crystal & symmetry & case & experimental value & theory & result \\
\hline
GaAl3N4 & Pm & +1% biaxial strain in the (010) plane & - & PBE+D4 & electron effective mass 0.27 m_0 \\
NaPb5 intermetallic & P-421m & - & - & DFT-r2SCAN & D_calc 8.753 g/cm^3; mean nearest-neighbour distance 3.088 Å; unit-cell edge length a 6.623 Å; cell parameter along the c axis 9.160 Å; average distance from the Pb site to the atoms in its nearest-neighbour shell 3.241 Å \\
strontium titanium ruthenium oxide Sr2TiRuO6 & P4/mmm & - & - & DFT (LDA) & electronic density of states near the Fermi level (within about 0.2 eV) 0.392 states/eV per atom; DOS spin polarization near EF 16.01 %; largest single-site spin moment (m_max) 0.381 Bohr magnetons \\
indium gold antimonide In2Au3Sb5 & R3m & - & - & HSEsol & theoretical band gap 0.00 eV \\
HfSTe & - & sheet & - & RPBE & average in-plane Young's modulus Y2D 55.20 N/m \\
NaSr2SiI & P4mm & [001] axis strained uniaxially by -1% & - & PET-OMat-S (machine-learned potential) & cell volume per atom 43.6 A^3/atom \\
TiO2(B) & C2/m & [010] axis strained uniaxially by +3.6% & unstrained TiO2 (P42/mnm): volume = 10.39 Å³/atom (diffraction) & DFT-PBE & cell volume per atom 12.4 A^3/atom \\
HfZr2Ti3N6 & Cm & - & - & DFT-PBEsol & cell volume per atom 10.5 A^3/atom \\